Computed values

AlTaO4 [Pbcn], +0.8% biaxial strain in the (010) plane; PBEsol; unit cell dimension a 4.508 Å; lattice parameter b 11.22 Å; lattice constant c 4.801 Å; density ρ 7.438 g/cc; average nearest-neighbor distance 1.898 Å; smallest first-neighbour distance of aluminum 1.891 Å; vs measured: AlTaO4 (Pbcn): a = 4.473, b = 11.308, c = 4.775 Å (diffraction, on the paper's own axes); unstrained AlTaO4 (alumotantite, Pbcn): density = 7.47 g/cm³
RuMo2Si6 [P-3m1]; r2SCAN; unit cell dimension a 3.660 Å; lattice constant c 11.88 Å; density ρ 5.563 g/cc; average nearest-neighbor distance 2.458 Å
SnSi$_{5}$C$_{2}$Ge$_{4}$ [Pm, #6], (001) plane strained biaxially by -1%; PBEsol; unit cell dimension a 7.330 Å; lattice parameter b 3.024 Å; lattice constant c 9.458 Å; density ρ 4.556 g/cc; average nearest-neighbor distance 2.150 Å; smallest first-neighbour distance of silicon 1.851 Å
CsLaAl2Ge2 [Pmm2], +2.4% biaxial strain in the (001) plane; PBE; unit cell dimension a 4.458 Å; lattice parameter b 5.141 Å; lattice constant c 7.579 Å; density ρ 4.503 g/cc; average nearest-neighbor distance 2.836 Å; smallest first-neighbour distance of aluminum 2.440 Å
LaYCo$_{10}$ [Pmmm, #47]; PBE; unit cell dimension a 3.940 Å; lattice parameter b 4.972 Å; lattice constant c 8.671 Å
Ti$_{2}$W$_{2}$AlC$_{3}$ [P3m1, #156]; r2SCAN; unit cell dimension a 3.048 Å; lattice constant c 23.72 Å; density ρ 9.165 g/cc; average nearest-neighbor distance 2.211 Å; smallest first-neighbour distance of aluminum 2.780 Å; d$_{max}$ from Al to its first coordination shell 3.048 Å
EuNb$_{3}$W$_{3}$Sn$_{5}$ [R$\bar{3}$m, #166]; PBE+U; unit cell dimension a 5.815 Å; lattice constant c 51.17 Å
Dy6Co3Sn14 [Pmm2]; PBE; unit cell dimension a 4.494 Å; lattice parameter b 4.534 Å; lattice constant c 27.04 Å
GeSiO$_{4}$ [P2$_{1}$, #4]; PBEsol; unit cell dimension a 4.975 Å; lattice parameter b 5.012 Å; lattice constant c 7.020 Å; density ρ 3.125 g/cc; conventional-cell β 90.22 deg
2H-WSe2 [P63/mmc], -2% biaxial strain in the (0001) plane; PBE+D3(BJ); unit cell dimension a 3.212 Å; lattice constant c 12.88 Å; density ρ 9.869 g/cc; average nearest-neighbor distance 2.523 Å; smallest first-neighbour distance of selenium 2.523 Å; d$_{max}$ from Se to its first coordination shell 2.523 Å; vs measured: unstrained WSe2 (2H hexagonal, P63/mmc): a = 3.282, c = 12.96 Å (quoted from earlier work); unstrained WSe2 (hexagonal, P63/mmc): density = 9.2 g/cm³ (298 K)
MgCdF$_{4}$ [Cmmm, #65], (010) plane strained biaxially by -3%; PBEsol; unit cell dimension a 6.747 Å; lattice parameter b 7.054 Å; lattice constant c 3.144 Å; density ρ 4.721 g/cc; average nearest-neighbor distance 1.987 Å; smallest first-neighbour distance of magnesium 1.906 Å
Ca$_{2}$NiGe$_{3}$ [Pnnm, #58]; PBE; unit cell dimension a 10.87 Å; lattice parameter b 11.02 Å; lattice constant c 4.133 Å